| Formula | Space group | Case | Method | Remark | Result | expt. |
|---|---|---|---|---|---|---|
| NaSnP | P63mc | +3% biaxial strain in the (10-10) plane, other dimensions held | RPBE | doubtful | electron effective mass 0.28 m_e | - |
| Ga₂ScAlO₆ | P4/mmm | - | SevenNet-0 (machine-learned potential) | - | volume 11.8 Å³/atom | - |
| ordered Sn₀.₁₂₅Si₀.₈₇₅C | P3m1 | +1.6% (0001) biaxial strain | PET-OMAD-S (machine-learned potential) | - | energy relative to the unstrained cell 8.849 meV/atom; mean in-plane stress, positive in tension 7.780 GPa | - |
| tetragonal strontium magnesium tungstate | - | - | HSE06@PBE | - | calculated band gap 4.81 eV | band gap 3.6 eV (powder, diffuse reflectance) |
| Hf₃N₂O₃ | Cmcm | uniaxial [100] strain of -2.25% | GGA-PBEsol | - | electron effective mass 0.85 m_e | - |
| LaSO | Cmce | -2.25% (001) biaxial strain | vdW-DF2 | - | calculated smallest direct gap 2.228 eV | - |
| CdZnGeO4 | Imma | - | HSE06@PBE | - | calculated band gap 2.52 eV | - |
| PtFe | Pm-3m | - | r²SCAN | not the ground state | density of states within about 0.2 eV of the Fermi level 1.088 states/eV per atom; mean Fermi velocity 3.846 10⁵ m/s; spin polarisation near the Fermi level -73.00 %; largest spin moment on one atom 3.202 μB | PtFe (CuAuI type, P4/mmm): ordered moment 2.8 μB (for Fe, 300 K, atomically ordered) |
| α-GeTe | R3m | at 1.5 GPa | PBEsol0 | doubtful: the k-points may have missed a band edge, or a crossing of bands | calculated band gap 1.18 eV | GeTe (R3m) at ambient pressure: optical gap 0.8 eV (crystalline, approximate absorption edge, probably Burstein-shifted above the true gap) |
| calcite-type zinc carbonate | - | -1% (101̄0) biaxial strain | GGA-PBE | - | energy relative to the unstrained cell 1.379 meV/atom | - |
| ordered YRe₂Si₀.₅Ge₀.₅C | Amm2 | +2.4% (001) biaxial strain | GGA-PBE | - | longest distance from Y to its first shell of neighbours 3.447 Å; strain normal to the (001) plane -1.935 % | - |
| rocksalt indium(III) nitride | - | cell parameters taken from ZrN | GGA-PBE | without LO-TO splitting | highest zone-center phonon 317 cm-1 | InN (F-43m): highest zone-centre phonon 457 cm⁻¹ (film, Raman scattering) |